DFT results

We ran PBEsol on tetragonal SrZrO3 and found that its calculated density is 5.481 g/cm^3, its average distance from each atom to its closest neighbor is 2.187 Å, its unit-cell edge length a is 5.744 Å, its lattice constant c is 8.332 Å and its mean bond length between the Zr site and its 6 nearest neighbours is 2.087 Å. Experiment gives it a density of 5.3 g/cm³ (tetragonal perovskite, 1173 K, theoretical density) and a = 5.85, c = 8.295 Å (tetragonal, high-temperature form, above 900 C).
When ZrSnS4 (P-4m2, tetragonal) is calculated with PET-MAD-S 1.6+D3(BJ) (machine-learned potential), the average volume per atom is 23.3 Å3/atom.
We ran PBEsol on Pt2NiIrAl6 (P3m1, trigonal) and found that its mean density of states in a window of roughly ±0.2 eV centred on EF is 0.287 states/eV per atom.
When Ti2Mo5 (R-3m, rhombohedral) is calculated with MACE-MPA-0 (machine-learned potential), the bulk modulus B is 224 GPa.
When La4Cd4SiGe3 (C2, monoclinic) is calculated with SG4, the formation energy from the elements is -0.57 eV atom⁻¹.
We ran PBEsol on ScGeTaO6 (P42nm) (remark: without LO-TO splitting) and found that its highest Γ-point phonon frequency is 826 cm⁻¹.
When EuAu (Cmcm) is calculated with LDA, the magnetic moment per atom is 3.52 μ_B/atom.
When CrBiTe2 (R-3m) is calculated with r²SCAN, the average volume per atom is 30.1 Å3/atom.
When MnIrO4 (P2/m, monoclinic) (+2% biaxial strain in the (100) plane) is calculated with r2SCAN+rVV10 (remark: doubtful), the magnetic moment per atom is 0.33 μ_B/atom.
We ran PBEsol on Mn2CoPb3 (Cmmm, orthorhombic) (on the lattice of Mn2CoSn3) and found that its average distance from each atom to its closest neighbor is 2.634 Å and its mean bond length between the Pb site and its 6 nearest neighbours is 2.653 Å.
When PdCo2Pt5Ni2 (P2/m, monoclinic) (+2% uniaxial strain along [100]) is calculated with vdW-DF2, the mean density of states in a window of roughly ±0.2 eV centred on EF is 1.229 states/eV per atom, the spin polarization ratio near the Fermi energy is -47.34 % and the largest atomic spin magnetic moment is 1.825 μ_B.
When FeCo10Ni (Pmm2, orthorhombic) is calculated with EAM (force field), the isotropic shear modulus μ (Hill approximation) is 62.81 GPa, the Hill Young's modulus EH is 168.9 GPa, the Poisson's ratio (Hill) is 0.345, the longitudinal wave velocity of the polycrystalline aggregate is 5.503 km/s, the transverse elastic wave velocity in the polycrystal is 2.679 km/s and the ΘD (elastic) is 401.4 K.
We ran LDA on β-Co (-3% uniaxial strain along [001], other dimensions held) and found that its magnetic moment per atom is 1.46 μ_B/atom. As measured, unstrained Co (fcc, Fm-3m) has a saturation moment per atom of 1.7 μB (bulk phase value).
When C13H10N4Se5 (C2, monoclinic) is calculated with RS-DDH, the calculated minimum vertical band gap is 1.779 eV.
We ran HSE06 on PbLa2O4 (Fd-3m, cubic) and found that its calculated band gap is 3.83 eV.
We ran PBEsol on La6Co2Ni (P-31m) and found that its lowest zone-center optical phonon frequency (negative if imaginary) is 41.78 cm⁻¹.
When MnO3Cl (Cmc21, orthorhombic) is calculated with LDA (remark: doubtful: it relaxed to a cell whose proportions differ from the given one's by over 8%), the average volume per atom is 14.3 Å3/atom.
When Co4Ni5In (P4/mmm) is calculated with PBEsol, the lowest zone-center optical phonon frequency (negative if imaginary) is 66.14 cm⁻¹.
We ran PBEsol on Co2Mo2Si3Ge (P4mm) and found that its formation energy from the elements is -0.25 eV atom⁻¹.
We ran PBEsol on CuBiW2O8 (P1) (at 5 GPa) and found that its d_max from Bi to its first coordination shell is 2.336 Å and its relative volume change is -6.133 %.
When zinc-blende ZnSe (F-43m) is calculated with MACE-MPA-0+D3(BJ) (machine-learned potential), the average volume per atom is 22.8 Å3/atom. Measurements on it find a volume of 22.55 Å³/atom (diffraction).
We ran r2SCAN+D3(BJ) on C3H20N4O10 (Fmm2) (at 4 GPa) and found that its calculated minimum vertical band gap is 5.964 eV.
When TaPt6Sn (P4/mmm) is calculated with r²SCAN, the calculated band gap is 0.00 eV.
We ran r²SCAN on W2Si3Ge (Amm2, orthorhombic) (+2.4% uniaxial strain along [100], other dimensions held) and found that its average distance from each atom to its closest neighbor is 2.602 Å, its shortest Ge–neighbor distance in the first coordination shell is 2.609 Å and its d_max from Ge to its first coordination shell is 2.712 Å.